Computed values

| Formula | Space group | Functional | Result | experiment |
|---|---|---|---|---|
| orthorhombic Na3AuO2 | Ibam | DFT-HSE06 | calculated smallest direct band-gap energy E_g,dir 2.59 eV; calculated band gap including spin-orbit coupling 2.34 eV | - |
| triclinic PtGeSbS4Cl3 | P-1 | DFT-HSE06 | calculated smallest direct band-gap energy E_g,dir 2.37 eV | - |
| rhombohedral silver metaantimonate (AgSbO3) | R-3c | DFT-HSE06 | calculated smallest direct band-gap energy E_g,dir 1.05 eV; calculated band gap including spin-orbit coupling 0.96 eV | AgSbO3 (Fd-3m): band gap = 2.3 eV (powder, spectroscopic ellipsometry); AgSbO3 (phase not stated): band gap = 2.3 eV |
| monoclinic Hf5Ir2Cu3AlSn4 | C2 | DFT-HSE06 | calculated smallest direct band-gap energy E_g,dir 0.70 eV; calculated band gap including spin-orbit coupling 0.44 eV | - |
| Ti16Ge8O47Se | P1 | DFT-HSE06 | calculated smallest direct band-gap energy E_g,dir 4.26 eV; calculated band gap including spin-orbit coupling 4.26 eV | - |
| K4Ag(CN2)2Br | Immm | r2SCAN+rVV10 | calculated smallest direct band-gap energy E_g,dir 2.45 eV | - |
| kawazulite (Bi2Te2Se) | - | DFT-HSE06 | calculated smallest direct band-gap energy E_g,dir 0.56 eV; calculated band gap including spin-orbit coupling 0.30 eV | band gap = 0.3 eV (kawazulite, rhombohedral tetradymite-type, single crystal, 295 K, infrared reflectance with Kramers-Kronig analysis) |
| monoclinic LaBiO4 | C2/c | DFT-HSE06 | calculated smallest direct band-gap energy E_g,dir 2.48 eV | - |
| orthorhombic CaTi2O5 | Cmmm | DFT-HSE06 | calculated smallest direct band-gap energy E_g,dir 3.44 eV; density 4.02 g/cm^3; energy relative to competing phases 113 meV/atom | - |
| Sr2Al2Ge2Te | R-3m | DFT-HSE06 | calculated smallest direct band-gap energy E_g,dir 0.27 eV; calculated band gap including spin-orbit coupling 0.00 eV | - |
| tetragonal Zn3Al6SiP4Se8 | I-42m | DFT-HSE06 | calculated smallest direct band-gap energy E_g,dir 2.56 eV; calculated band gap including spin-orbit coupling 2.49 eV | - |
| monoclinic BaTeSe | Cc | DFT-HSE06 | calculated smallest direct band-gap energy E_g,dir 1.33 eV; calculated band gap including spin-orbit coupling 1.15 eV | - |